Simulation summary

## zinc-blende AlSb
DD-r2SCANH with spin-orbit coupling results
calculated band gap: 1.68 eV
experiment: band gap 1.6 eV

## SrSi2O5 in C2/c, No. 15
r2SCAN meta-GGA results
calculated band gap: 5.28 eV

## ordered MgTe0.8Se0.2 in I-4m2, No. 119
HSEsol results
calculated band gap: 3.03 eV

## Ca2BiScO6 in P21/c
DD-r2SCANH with spin-orbit coupling results
calculated band gap: 4.59 eV

## CdBe4Te5 in I-4m2
DD-r2SCANH with spin-orbit coupling results
calculated band gap: 2.55 eV

## Ti(CO3)2 in Pa-3, No. 205
HSE06 hybrid DFT results
calculated band gap: 3.86 eV

## RbAlSi3O8 in P-1, No. 2
G0W0 with spin-orbit coupling results
calculated band gap: 8.65 eV

## Bi2PdO4 in P4/ncc, No. 130
HSE06 hybrid DFT results
calculated band gap: 1.47 eV

## Hf2ZrGeO8 in I-42m, No. 121
r2SCAN meta-GGA results
calculated band gap: 4.82 eV

## VAs in Cmcm, No. 63
r2SCAN meta-GGA results
calculated band gap: 0.00 eV
experiment: VAs (Pnma): band gap 0 eV (metallic, no gap)

## Ag6CrCl12 in R-3, No. 148
HSE06 hybrid DFT results
calculated band gap: 0.00 eV

## CsLi2BS3 in Pnma, No. 62
HSE06 hybrid DFT results
calculated band gap: 4.15 eV

## In2AlP3 in I-4m2, No. 119
DD-RSH-CAM with spin-orbit coupling results
calculated band gap: 2.14 eV

## ternary skutterudite Ge3Ir2Se3 in R-3
r2SCAN+rVV10 results
calculated band gap: 1.02 eV

## alpha-quartz-type GaAsO4 in P3121
HSE06 hybrid DFT results
calculated band gap: 5.37 eV

## CuCd2GaTe4 in I-4, No. 82
r2SCAN+rVV10 results
calculated band gap: 0.77 eV

## Sr2AgIn3 in P3m1, No. 156
r2SCAN meta-GGA results
calculated band gap: 0.00 eV

## 6H hexagonal perovskite Ba3Fe2WO9
r2SCAN+U results
calculated band gap: 1.78 eV

## BaSnS3 in Pnma, No. 62
HSE06+D3 results
calculated band gap: 1.73 eV

## YSc4Zr in Amm2
r2SCAN meta-GGA results
calculated band gap: 0.00 eV

## CuBeGaSe3 in Cm, No. 8
HSE06 hybrid DFT results
calculated band gap: 1.79 eV

## Y4Ti3O12 in P-1, No. 2
DD-RSH-CAM with spin-orbit coupling results
calculated band gap: 5.59 eV

## Sr3Ac2Ge4 in P21/c, No. 14
HSE06 hybrid DFT results
calculated band gap: 0.68 eV

## SrYF5 in C2/c, No. 15
HSE06 hybrid DFT results
calculated band gap: 9.53 eV